DFT results

Within Boltzmann equation in r²SCAN+rVV10, ordered Cs0.875Li0.125Pb (C2/c, monoclinic) is found to have a ⟨Γ/ω⟩ (phonon BTE, r2SCAN, 300 K) of 8.81 %.
When KTaO3 (Pm-3m) is measured, the density is 7.012 g/cm³ (cubic perovskite). KTaO3 (Pm-3m) was studied in DFT-r2SCAN, where its density equals 7.01 g/cm³, its energy relative to the most stable decomposition products equals -86 meV per atom and its atomization energy per atom equals 6.39 eV atom⁻¹.
Within anisotropic Eliashberg theory in r²SCAN, Sr2La (P4/nmm, tetragonal) (spin-orbit: if heavy) is found to have an anisotropic Migdal–Eliashberg critical temperature T_c (r²SCAN, SOC-corrected where applicable) of 1.0 K.
As measured, Mg2SiO4 (forsterite, Pnma) has a thermal conductivity of 3.3 W/(m K) (ceramic). Mg2SiO4 (Fd-3m, cubic) (temperature: 300, grain: 20) was studied in Boltzmann equation in r²SCAN, where its r2SCAN BTE lattice thermal conductivity at 300 K, averaged over x, y and z equals 33.38 W/(m·K), its 300 K lattice thermal conductivity (LTC) in the lowest-κ direction from r2SCAN Boltzmann transport calculations equals 33.38 W/(m·K), its anisotropy factor κ_lat(max)/κ_lat(min) at T = 300 K from the BTE with the r2SCAN meta-GGA equals 1.00, its ⟨Γ/ω⟩ (phonon BTE, r2SCAN, 300 K) equals 0.79 %, its coherence fraction κ_C/(κ_P + κ_C) at 300 K from r2SCAN BTE calculations equals 1.96 % and its average lattice thermal conductivity at 300 K for a grain size of 20 nm (r2SCAN) equals 10.4 W/(m·K).
Cs8KYZr3Sb4As4 (C2, monoclinic) was studied in DFT-HSE06, where its calculated energy band gap equals 1.1 eV.
TiGeSi (C2/c, monoclinic) was studied in DFT-r2SCAN, where its atomic volume equals 15 A^3/atom.
Within DFT-r2SCAN, Sc3Al8Ge (Cmmm, orthorhombic) (no spin) is found to have a bulk modulus B_0 of 91 GPa.
Within DFT-HSE06, SnGe3B12 (Ima2) is found to have a magnetic moment of 0.0 μ_B/atom.
Within DFT-r2SCAN, a (12-32) slab of Ba8Bi10O27 (R-3, rhombohedral) (remark: perhaps lowered by a distortion) is found to have an E_surf of 0.4 J/m^2.
LaOSe (I4_1/acd, tetragonal) (temperature: 900, bands: hse06, carriers: electrons, doping: 19) was studied in AMSET without the carriers' screening of phonons (r²SCAN's bands fitted to HSE06's, with spin-orbit coupling), where its electron POP scattering rate at 900 K (undoped crystal) equals 452.7 per ps, its Seebeck coefficient calculated with AMSET at 900 K and an electron concentration of 10¹⁹ cm⁻³ equals -592 μV/K and its AMSET peak σS² along the most favourable axis divided by σS² along the least favourable axis at equal n-type doping and 900 K equals 1000.
Within r²SCAN+U, FeAlBP3O12 (P-3) is found to have a bulk modulus B_0 of 80 GPa.
In experiments on (SF3)(BF4) (Pnma), the volume is 13.77 Å³/atom (diffraction). Within r²SCAN+rVV10, (SF3)(BF4) (P6_3mc, hexagonal) is found to have an atomic volume of 15 A^3/atom.
Within DFT-r2SCAN, Ta3W2B5 (C2/c, monoclinic) is found to have a formation energy per atom of -0.7 eV atom⁻¹.
HgWS2 (R3m) was studied in r²SCAN+rVV10, where its atomic volume equals 20 A^3/atom.
A (10-17) slab of Sr2AuTe (R-3m, rhombohedral) was studied in r²SCAN+rVV10, where its electron work function equals 2.8 eV.
AgScO2 (P6_3/mmc, hexagonal) (carriers: electrons) was studied in a thermal average over PBEsol's bands (fitted to HSE06's), where its electron conductivity mass m*_c from the HSE06 band structure equals 0.622 m_e.
Within DFT-PBEsol, Y3C2S (P6_3/mmc, hexagonal) is found to have a G of 71 GPa and a Young's modulus (Y) of 179 GPa.
Fe3Rh (Fm-3m, cubic) was studied in DFT-r2SCAN, where its bulk modulus B_0 equals 205 GPa.
RaFe2As2 (I4/mmm, tetragonal) was studied in DFT-r2SCAN, where its bulk modulus B_0 equals 59 GPa.
A (100) slab of Y5Si2Sb2 (Cmce, orthorhombic) was studied in DFT-r2SCAN, where its electron work function equals 4.2 eV.
Within DFT-r2SCAN, Zn10Ni3O16 (C2/m, monoclinic) is found to have a bulk modulus B_0 of 157 GPa.
Within Boltzmann equation in the hybrid HSE06, chalcopyrite CuBS2 (temperature: 300) is found to have an orientation-averaged phonon thermal conductivity at 300 K calculated with the HSE06 hybrid functional of 10.8 W/(m·K), a lattice contribution to the thermal conductivity at 300 K, minimized over direction (Boltzmann equation, HSE06 hybrid functional) of 10.20 W/(m·K), a highest-to-lowest directional ratio of lattice thermal conductivity κ_l at 300 K obtained by solving the BTE with HSE06 of 1.18, a HSE06-BTE average phonon linewidth normalized by frequency at 300 K of 1.78 % and an off-diagonal share of the lattice thermal conductivity at 300 K in an HSE06 BTE calculation of 2.17 %.
Within r²SCAN+rVV10, Cu2Be13Te14 (R3m, rhombohedral) is found to have an atomic volume of 22 A^3/atom.
TlInF6 (P1, triclinic) was studied in DFT-r2SCAN, where its bulk modulus B_0 equals 45 GPa.